Calculated properties

Task: estimate the HSE06 result for tetragonal NaCu2HgF8 [No. 97].
Answer: calculated energy gap 0.24 eV

Task: estimate the r²SCAN+DMFT at 600 K, paramagnetic result for monoclinic RbAuI3 [No. 12] (after r2SCAN+rVV10 structural relaxation).
Answer: calculated energy gap 0.80 eV
Experiment gives it a band gap of 1.11 eV (distorted double perovskite, monoclinic, powder absorption spectroscopy).

Q: What does HSE06 give for monoclinic NaV2Cl8 [No. 12]?
A: The calculated energy gap is 0.23 eV.

Q: What does GW (G0W0@r²SCAN) give for tetragonal NaBa4CuO4(CO3)2 [No. 121]?
A: The calculated energy gap is 3.12 eV.

Task: estimate the HSE06 result for monoclinic MgCoSi2O6 [No. 15].
Answer: calculated energy gap 4.62 eV

Q: What does evGW0 give for trigonal PtSe2 [No. 164] (geometry: r2SCAN)?
A: The calculated energy gap is 0.87 eV.
When PtSe2 (1T, P-3m1) is measured, the band gap is 0.62 eV (film, bilayer, scanning tunneling spectroscopy).

Q: What does HSE06 give for trigonal YCr2O6 [No. 162]?
A: The calculated energy gap is 0.96 eV.

Q: What does HSE06 give for mackinawite (FeS) [P4/nmm]?
A: The calculated energy gap is 2.02 eV.
As measured, FeS (P-62c) has a band gap of 0.1 eV (p-type).

Task: estimate the HSE06 result for a random mixed crystal of BaMg0.25Co0.75F4 [No. 9].
Answer: calculated energy gap 5.13 eV

Task: estimate the GW (G0W0@HSE06) result for Cu2HgSiTe3Se [Cm].
Answer: calculated energy gap 0.94 eV

Q: What does r²SCAN+rVV10 give for BiTeBr [P3m1]?
A: The calculated energy gap is 1.43 eV.
Experimentally, BiTeBr (P3m1) has a band gap of 0.54 eV.

Task: estimate the GW (G0W0@r²SCAN) result for tetragonal CuGa3As2Te2 [No. 115].
Answer: calculated energy gap 0.98 eV